Calculated properties

rock-salt BaTe (Fm-3m) / vdW-DF-cx / a: 6.959 Å [measured: a = 6.999 Å (NaCl (B1) type)]
Cs3Bi2Br9 (P-3m1) / SCAN / a: 7.984 Å / cell parameter along the c axis: 9.884 Å [measured: a = 7.956, c = 9.841 Å (powder XRD)]
HfMo2 (Fd-3m) / B3LYP / a: 7.598 Å [measured: a = 7.56 Å (C15 Cu2Mg type)]
RbBO2 (R-3c) / MS2 / a: 13.139 Å / cell parameter along the c axis: 7.759 Å [measured: a = 13.21, c = 7.78 Å]
Gd3Ga5O12 (Ia-3d) / HSE06+D3 / a: 12.285 Å [measured: a = 12.376 Å (garnet, flux grown)]
CsYZnSe3 (Cmcm) / LDA / a: 4.047 Å / unit-cell parameter b: 15.435 Å / cell parameter along the c axis: 10.682 Å [measured: a = 4.141, b = 15.815, c = 10.928 Å (153 K, diffraction, on the paper's own axes)]
OsTe2 (Pa-3) / PBE+D3 / a: 6.407 Å [measured: a = 6.382 Å (pyrite type)]
GdFeO3-type BaZrS3 / r2SCAN-L / a: 7.126 Å / unit-cell parameter b: 10.004 Å / cell parameter along the c axis: 7.011 Å [measured: a = 7.056, b = 9.962, c = 6.996 Å (distorted perovskite (GdFeO3 type), single crystal, 100 K, Pnma setting, single-crystal X-ray diffraction, on the paper's own axes)]
hexagonal Laves phase CaMg2 / optB88-vdW / a: 6.205 Å / cell parameter along the c axis: 9.977 Å [measured: a = 6.23 Å (hP12)]
daubréelite (FeCr2S4) / BLYP / a: 10.105 Å [measured: a = 9.966 Å (daubreeite, spinel type, 298 K, X-ray diffraction)]
PbCu2O2 (C2/c) / PBE / a: 8.253 Å / unit-cell parameter b: 8.483 Å / cell parameter along the c axis: 6.093 Å / interaxial angle β: 132.14 degrees [measured: a = 8.223, b = 8.289, c = 6.015 Å (diffraction, on the paper's own axes)]
double perovskite Ba2NiWO6 / rVV10 / a: 8.153 Å [measured: a = 8.066 Å (experimental value quoted from Iwakura et al.)]